We ran DFT-r2SCAN on Pb6S5Se (space group C2/m, #12) (-1.5% equibiaxial strain in (001)) and found that its mean atomic volume is 26.7 Å^3/atom.

When GaAl4As5 (space group R3m) is calculated with DFT-PBEsol, the mean atomic volume is 22.9 Å^3/atom.

We ran PET-OMAD-S (machine-learned potential) on Sr2MgWO6 (space group I4/m) (-2% biaxial strain in the (001) plane) and found that its mean atomic volume is 12.0 Å^3/atom.

When Hf3TiC4 (space group Pm-3m, #221) is calculated with MACE-MPA-0 (machine-learned potential), the mean atomic volume is 12.1 Å^3/atom.

We ran DFT-PBEsol on Tl3VSe4 (space group I-43m, #217) and found that its mean atomic volume is 28.0 Å^3/atom.

We ran DFT-r2SCAN on SnGe3 (space group P63mc, #186) (-1.5% strain applied along the [0001] axis) and found that its mean atomic volume is 25.5 Å^3/atom.

We ran EAM (force field) on Co3Au (space group Pm-3m, #221) (+3% strain applied along the [111] axis) and found that its mean atomic volume is 12.8 Å^3/atom.

When Bi3SbTe6 (space group R3m) (-0.8% biaxial strain in the (0001) plane) is calculated with SevenNet-0+D3(BJ) (machine-learned potential), the mean atomic volume is 32.8 Å^3/atom.

We ran DFT-PBE on Ta3VO10 (space group Pm, #6) (-1% strain applied along the [010] axis) and found that its mean atomic volume is 13.7 Å^3/atom.

When SnGa2O4 (space group Ama2) is calculated with DFT-PBE, the mean atomic volume is 15.8 Å^3/atom.

When AgAlSSe (space group R3m, #160) is calculated with r2SCAN+D3(BJ), the mean atomic volume is 23.1 Å^3/atom.

When ZrTiNb2N4 (space group R3m, #160) (+2% equibiaxial strain in (0001)) is calculated with DFT-r2SCAN, the mean atomic volume is 11.0 Å^3/atom.

When face-centered cubic Ir is calculated with DFT-PBEsol, the mean atomic volume is 14.1 Å^3/atom. In experiments on it, the volume is 14.15 Å³/atom (diffraction).

When Li4PCl (space group R-3m, #166) is calculated with PET-OMat-S (machine-learned potential), the mean atomic volume is 18.4 Å^3/atom.

When TaReS3Te (space group P3m1, #156) is calculated with PBE+D3(BJ), the mean atomic volume is 19.7 Å^3/atom.

We ran DFT-PBE on Pt3PdSi4 (space group Pm, #6) (-1.6% equibiaxial strain in (001)) and found that its mean atomic volume is 15.0 Å^3/atom.

We ran Tersoff (force field) on Ge3Si7 (space group R3m, #160) and found that its mean atomic volume is 20.8 Å^3/atom.

We ran PET-OMat-S (machine-learned potential) on BaCaSn2O6 (space group P4/mmm, #123) and found that its mean atomic volume is 14.1 Å^3/atom.

We ran SCC-DFTB (tight binding) on Ag (space group R-3m, #166) (under 8 GPa) and found that its mean atomic volume is 18.0 Å^3/atom. As measured, Ag (Fm-3m) at ambient pressure has a volume of 17.05 Å³/atom (293 K, diffraction).

When LuSc3Ga2Al2O12 (space group R3, #146) is calculated with DFT-PBE, the mean atomic volume is 10.7 Å^3/atom.

We ran DFT-PBEsol on Rb2NbCl6 (space group Fm-3m, #225) and found that its mean atomic volume is 27.2 Å^3/atom.

We ran RPBE on ferroelectric LiNbO3 (space group R3c) (-0.75% biaxial strain in the (0001) plane) and found that its mean atomic volume is 11.4 Å^3/atom. In experiments on unstrained LiNbO3 (R3c), the volume is 10.62 Å³/atom (293 K, diffraction).

When Sn6CO (space group P312, #149) is calculated with DFT-r2SCAN, the mean atomic volume is 21.8 Å^3/atom.

We ran DFT-r2SCAN on TiWSi (space group P3m1, #156) and found that its mean atomic volume is 16.0 Å^3/atom.